Calculated properties

Within DFT (r2SCAN), trigonal As1 Ba1 H1 Mg1 (space group P3m1) is found to have an electronic permittivity of 7.18, a lowest optical vibration at Γ of 96 cm⁻¹, a highest vibration at Γ, with the longitudinal shift of 1074 cm⁻¹ and a mean frequency of the polar vibrations of 121 cm⁻¹.
Within DFT (r2SCAN), monoclinic Bi1 Ga1 Se3 (space group Cm) is found to have an electronic permittivity of 8.89.
Within DFT (r2SCAN), Nd8Ti8O19Se9 (space group C2/m) is found to have an electronic permittivity of 7.22, a lowest optical vibration of -55 cm⁻¹, a highest vibration at Γ, with the longitudinal shift of 934 cm⁻¹, a largest principal Born charge of Ti of 8.42 e and a largest principal refractive index of 2.84.
hexagonal Li1 P1 Sr1 (space group P63/mmc) was studied in DFT (r2SCAN), where its electronic permittivity equals 6.98.
monoclinic C1 N1 S2 Sc1 (space group P21/m) was studied in DFT (r2SCAN), where its electronic permittivity equals 4.73.
Within DFT (PBEsol), Ba4SnW2O12 (space group R-3m) is found to have an electronic permittivity of 4.80, a lowest optical vibration at Γ of 82 cm⁻¹, a highest vibration at Γ, with the longitudinal shift of 857 cm⁻¹ and a mean frequency of the polar vibrations of 124 cm⁻¹.
Within DFT (r2SCAN), tetragonal Ga2 Ra1 Te4 (space group I422) is found to have an electronic permittivity of 7.24.
Within DFT (r2SCAN), monoclinic Ac3 O6 Sc1 (space group P21/c) is found to have an electronic permittivity of 4.30, a lowest optical vibration at Γ of 53 cm⁻¹, a highest vibration at Γ, with the longitudinal shift of 588 cm⁻¹ and a mean frequency of the polar vibrations of 87 cm⁻¹.
orthorhombic Cu1 Na2 P1 (space group Cmcm) was studied in DFT (r2SCAN), where its electronic permittivity equals 8.92.
Within DFT (r2SCAN), CsYZnSe3 (space group Cmcm) is found to have an electronic permittivity of 5.03.
Within DFT (r2SCAN), tetragonal Al1 As2 Ga1 (space group P-4m2) is found to have an electronic permittivity of 9.63.
Within hybrid DFT (HSE06), fluorite CaF2 is found to have an electronic permittivity of 2.10, a lowest optical vibration of 245 cm⁻¹ and a top vibration frequency of 469 cm⁻¹. In the lab, it shows an electronic permittivity of 2.05 (fluorite, 300 K, FT-IR reflectivity and transmittance with Lorentz fit).